[MACE-MPA-0 (machine-learned potential)] RuCo2PdNi4 (Pmmm): volume = 12.0 Å^3/atom
[r²SCAN] Pb4Sn3S6Se (Cm), [010] axis strained uniaxially by +2%: volume = 26.7 Å^3/atom
[HSE03] bcc Cu: volume = 12.1 Å^3/atom; vs measured: Cu (Fm-3m): volume 11.60 Å³/atom (diffraction)
[r2SCAN+D3(BJ)] TiSHCl (R3m): volume = 14.6 Å^3/atom
[r2SCAN+D3(BJ)] WSeS (C2/m), C2/m ordered phase, 55% dissimilar pairs: volume = 19.3 Å^3/atom
[r²SCAN] InGa3BAs5 (R3m), pressurized to 8 GPa: volume = 20.2 Å^3/atom
[r²SCAN] HfCo2NiSi5 (P3m1): volume = 13.8 Å^3/atom
[GGA-PBEsol] Ta2CoPt2CuAl2 (P-4m2): volume = 14.6 Å^3/atom
[HSE] Cs2SCl2Br4 (I4/mmm): volume = 34.8 Å^3/atom
[HSEsol] MoCr4In (F-43m): volume = 12.9 Å^3/atom
[MACE-MPA-0+D3(BJ) (machine-learned potential)] HgI (I4/mmm), at 2 GPa: volume = 33.0 Å^3/atom; vs measured: HgI (I4/mmm) at ambient pressure: volume 34.92 Å³/atom (150 K, diffraction)
[LDA] MoS2 (P63mc): volume = 16.4 Å^3/atom; vs measured: MoS2 (R3m): volume 17.61 Å³/atom (diffraction)
[SevenNet-l3i5+D3(BJ) (machine-learned potential)] ScBi3Sb2Te9 (P3m1), -0.5% uniaxial strain along [11-20]: volume = 32.1 Å^3/atom
[r²SCAN] ZrFeRh4 (F-43m): volume = 15.6 Å^3/atom
[GFN1-xTB (tight binding)] Ga2Al2NAs3 (P-4m2), +0.75% biaxial strain parallel to (001): volume = 19.9 Å^3/atom
[r²SCAN] MgY2Ag (Amm2): volume = 26.3 Å^3/atom